DFT results

DFT-PBEsol predicts that a two-dimensional (2D) nanosheet of SnSe has a valence band maximum below the vacuum level of 4.21 eV.
PET-OMAD-S (machine-learned potential) predicts that Ba3Lu2S6 in I4/mmm has a lowest Γ-point phonon frequency excluding acoustic modes (imaginary reported as negative) of 24.47 cm⁻¹.
PET-OMat-S (machine-learned potential) gives WO2S in P4/mmm a volume of 17.7 Å³ per atom.
DFT (LDA) gives Pt2Ni2GeSi3 in Pm (-2% biaxial strain in the (010) plane) a density of states N(E) averaged over approximately EF ± 0.2 eV of 0.324 states/eV per atom.
RPBE gives Al3P2Sb in P3m1 a calculated band gap of 0.33 eV.
PET-OMat-S (machine-learned potential) gives Na2GeO3 in No. 36 (+3% biaxial (001) strain at constant perpendicular cell length) a total energy per atom referenced to zero strain of 10.30 meV per atom and a mean in-plane stress σ∥ (positive = tensile) of 3.482 GPa.
DFT-PBE gives InGa4AlAs6 in P3m1 a volume of 24.7 Å³ per atom.
DFT-PBEsol gives ordered MgS0.5Te0.5 in No. 156 a calculated direct band gap of 1.470 eV.
rev-vdW-DF2 predicts that CdSnO2 in P4mm has a volume of 17.4 Å³ per atom.
DFT-PBE predicts that Ti3VO8 in Immm (-0.5% uniaxial strain along [010]) has a largest single-site spin moment (m_max) of 0.879 μ_B, a total energy per atom referenced to zero strain of 0.371 meV per atom and an axial stress under uniaxial loading (tensile positive) of -1.926 GPa.
EAM (force field) gives TiCoAl in P3m1 (remark: doubtful: it relaxed to a cell whose proportions differ from the given one's by over 8%) a lowest Γ-point phonon frequency excluding acoustic modes (imaginary reported as negative) of 114.4 cm⁻¹.
r2SCAN+SOC predicts that ordered Nb0.5Ta0.5Si in No. 25 (at 2.5 GPa) has a density of states N(E) averaged over approximately EF ± 0.4 eV of 0.435 states/eV per atom.
When Cd0.5Zn0.5Se (alloy, F-43m) is measured, the band gap is 2.1 eV (experimental value quoted from Adachi's 2009 compilation). DFT-PBE gives ordered Cd0.5Zn0.5Se in No. 156 a calculated direct band gap of 0.778 eV.
DFT-PBE predicts that Au3CsO2 in No. 164 (keeping the CsAg3O2 lattice) has a hole conductivity effective mass (directional harmonic mean) of 0.466 m0.
DFT-PBEsol gives HCoS2 in No. 63 an E_f of -0.33 eV atom⁻¹.
revPBE predicts that Pb3BiCs2 in No. 166 (remark: doubtful) has a density of states N(E) averaged over approximately EF ± 0.2 eV of 0.588 states/eV per atom.